Calculated properties

Compound & Space group & Case & Theory & Remark & Result & experiment \\
\hline
cubic CdSrHg2 & Fm-3m & - & PET-OMAD-S (machine-learned potential) & - & average volume per atom 24.9 Å3/atom & - \\
orthorhombic Lu2Sc2InGa2N7 & Imm2 & - & PET-OMAD-S (machine-learned potential) & - & min. optical phonon freq. at Γ (imag. as negative) -75.13 cm-1 & - \\
CuFeP & P-62m & - & DFT (PBE) & - & unit-cell parameter a 6.004 angstrom; unit-cell edge length c 3.457 angstrom; volumetric mass density 6.940 g/cm3; mean nearest-neighbor separation 2.304 angstrom; minimum distance from P to its nearest neighbors 2.255 angstrom; longest P–X distance (X = first-shell neighbor) 2.526 angstrom & - \\
Pb2TiZrO6 & I4mm & - & DFT (PBEsol) & - & min. optical phonon freq. at Γ (imag. as negative) -25.20 cm-1; mean high-frequency relative permittivity 6.875; n_avg (long-wavelength limit, mean over directions) 2.622; signed birefringence (nε − nω) -0.062 & PbZr0.5Ti0.5O3 (alloy, P4mm): refractive index = 2.54 (film, ellipsometry at 633 nm); PbZr0.5Ti0.5O3 (perovskite, P4mm): electronic permittivity = 5.64 (film, spectroscopic ellipsometry) \\
monoclinic ordered Sc0.75In0.25N & C2/m & biaxial ε∥ = +0.75%, (001) plane & r2SCAN meta-GGA & - & mh* (harmonic average over directions) 0.600 m_e & - \\
tetragonal PbSi5N8 & I-4 & - & GFN1-xTB (tight binding) & - & C13 134.2 GPa; C33 260.9 GPa; C44 97.00 GPa; Poisson's ratio (Voigt–Reuss–Hill average) 0.300; polycrystalline longitudinal sound velocity 7.752 km/s; polycrystalline transverse sound velocity 4.141 km/s & - \\
tetragonal Mg2SnSiN4 & I-4 & under 8 GPa & PBE0@PBE & - & calculated energy band gap 4.35 eV & - \\
monoclinic In2GaAlO6 & Cm & under uniaxial strain of +2.4% in the [100] direction & DFT (PBE) & - & longest In–X distance (X = first-shell neighbor) 2.282 angstrom; mean strain normal to the load axis -0.735 % & - \\
rhombohedral ZnCdGe2O6 & R3 & - & DFT (PBE) & - & average volume per atom 11.1 Å3/atom & - \\
hexagonal AgAl & P-6m2 & biaxial ε∥ = +1%, (0001) plane & PBE+SOC & - & mean density of states in a window of roughly ±0.2 eV centred on EF 0.251 states/eV per atom; avg. Fermi velocity vF 9.756 10⁵ m/s & - \\
orthorhombic CoPt2NiAl4 & Amm2 & - & PET-OMat-S (machine-learned potential) & - & B0 165 GPa & - \\
monoclinic HfMoO5 & Pm & - & DFT (PBE) & - & unit-cell parameter a 3.964 angstrom; cell parameter along the b axis 3.797 angstrom; unit-cell edge length c 6.564 angstrom; volumetric mass density 6.037 g/cm3; mean nearest-neighbor separation 1.889 angstrom; lattice angle β of the conventional cell 99.33 ° & - \\
trigonal SnPtS4 & P3m1 & - & HSE06@PBE & - & calculated direct band gap 2.109 eV & - \\
monoclinic Sn3Ge2SiN8 & Pm & under uniaxial strain of -0.75% in the [100] direction & DFT (PBE) & - & unit-cell parameter a 8.209 angstrom; cell parameter along the b axis 3.254 angstrom; unit-cell edge length c 8.318 angstrom; volumetric mass density 5.376 g/cm3; mean nearest-neighbor separation 1.896 angstrom; minimum distance from N to its nearest neighbors 1.748 angstrom & - \\
rhombohedral In2CoNiBi2 & R3m & under uniaxial strain of +1.5% in the [0001] direction & DFT (PBEsol) & - & mean density of states in a window of roughly ±0.2 eV centred on EF 0.706 states/eV per atom; strain-induced change in total energy 0.572 meV/atom; axial stress under uniaxial loading (tensile positive) 0.558 GPa & - \\
cubic Cs2AuInBr6 & Fm-3m & under 1.5 GPa & r2SCAN meta-GGA & - & calculated energy band gap 0.00 eV & - \\
tetragonal Mn3PtO & P-4m2 & lattice fixed to that of Mn3PtN & r2SCAN meta-GGA & - & mean density of states in a window of roughly ±0.4 eV centred on EF 0.465 states/eV per atom; max. atomic spin moment ms 3.855 Bohr magnetons & - \\
tetragonal Li2TaAsO6 & P4/m & lattice fixed to that of Li2TaNbO6 & DFT (PBE) & - & mean nearest-neighbor separation 2.033 angstrom; average nearest-neighbor distance at the 6-coordinate As site 1.915 angstrom & - \\
AlB2N2P & Cm & -1% biaxial strain in the (001) plane & r2SCAN+D3(BJ) & - & calculated direct band gap 1.422 eV & - \\
orthorhombic FePt2Ni & Cmmm & biaxial ε∥ = -1%, (001) plane & DFT (PBEsol) & - & magnetic moment 0.00 Bohr magnetons per atom & - \\
monoclinic GaAl2N3 & Cm & Cm site ordering, fraction of unlike pairs = 50% & revPBE+D3 & doubtful: it includes the strain energy of another functional's geometry & E_rel (reference: Cm ordering, 39% unlike pairs) -3.317 meV/atom & - \\
orthorhombic SbGa2P2As & Imm2 & - & PET-OMAD-S (machine-learned potential) & - & E_f -0.08 eV per atom & - \\
monoclinic Rb4AgFeF8 & C2/m & - & DFT (PBEsol) & not the ground state & longest Fe–X distance (X = first-shell neighbor) 2.116 angstrom & - \\
trigonal ScInAlN3 & P3m1 & biaxial ε∥ = -1%, (0001) plane & DFT (PBEsol) & - & static dielectric constant 31.8 & - \\
orthorhombic Hf3ZrCAs3 & Amm2 & - & DFT (PBE) & - & volumetric mass density 9.818 g/cm3; mean nearest-neighbor separation 2.489 angstrom; unit-cell parameter a 3.631 angstrom; cell parameter along the b axis 7.585 angstrom; unit-cell edge length c 10.61 angstrom; average nearest-neighbor distance at the 6-coordinate As site 2.731 angstrom & - \\
trigonal SnPtS2Se2 & P3m1 & - & PBE+D3(BJ) & - & E_f -0.41 eV per atom & - \\
monoclinic Re2WTiTe8 & Pm & under 1 GPa & PBE+D3(BJ) & - & mean density of states in a window of roughly ±0.4 eV centred on EF 0.444 states/eV per atom & - \\
monoclinic Ga6P3As2Sb & Cm & - & GFN1-xTB (tight binding) & - & isotropic shear modulus μ (Hill approximation) 32.55 GPa; Young's modulus (Voigt–Reuss–Hill average) 83.17 GPa & - \\
GeBi2Te4 & - & sheet, +3% biaxial strain in its plane & DFT (PBE) & doubtful & electron affinity 5.38 eV & - \\
monoclinic Ba4Zn2AsPBi2 & Cm & biaxial ε∥ = +1.5%, (001) plane & DFT (PBE) & - & longest Bi–X distance (X = first-shell neighbor) 2.929 angstrom; (001) out-of-plane strain -1.047 % & - \\
monoclinic ordered In0.5Ga0.5N & Cm & - & DFT (PBEsol) & - & electron band mass 0.07 m_e & - \\
rhombohedral ordered In0.25Al0.75As & R3m & biaxial ε∥ = -1.6%, (0001) plane & DFT (PBE) & - & (0001) out-of-plane strain 0.827 % & - \\